Calculated properties

Within r²SCAN, Os2B3 (P6_3/mmc, no. 194) is found to have an electron-phonon resistivity at 300 K of 9.8 uOhm cm.
Ta2Si (I4/mcm) was studied in r²SCAN, where its electron-phonon resistivity at 300 K equals 36.6 uOhm cm. In the lab, Ta2Si (I4/mcm) shows a resistivity of 124 μΩ cm (293 K).
TiRh3 (Pm-3m) was studied in r²SCAN, where its electron-phonon resistivity at 300 K equals 12.0 uOhm cm.
orthorhombic NiGe was studied in r²SCAN, where its electron-phonon resistivity at 300 K equals 11.0 uOhm cm. As measured, NiGe (Pnma) has a resistivity of 22 μΩ cm (film, 295 K).
ZrScN2 (P4/mmm, no. 123) was studied in r²SCAN, where its electron-phonon resistivity at 300 K equals 10.7 uOhm cm.
Zr2YN3 (P-3m1, no. 164) was studied in r²SCAN, where its electron-phonon resistivity at 300 K equals 19.1 uOhm cm.
Au2SrGe2 (I4/mmm, no. 139) was studied in r²SCAN, where its electron-phonon resistivity at 300 K equals 22.7 uOhm cm.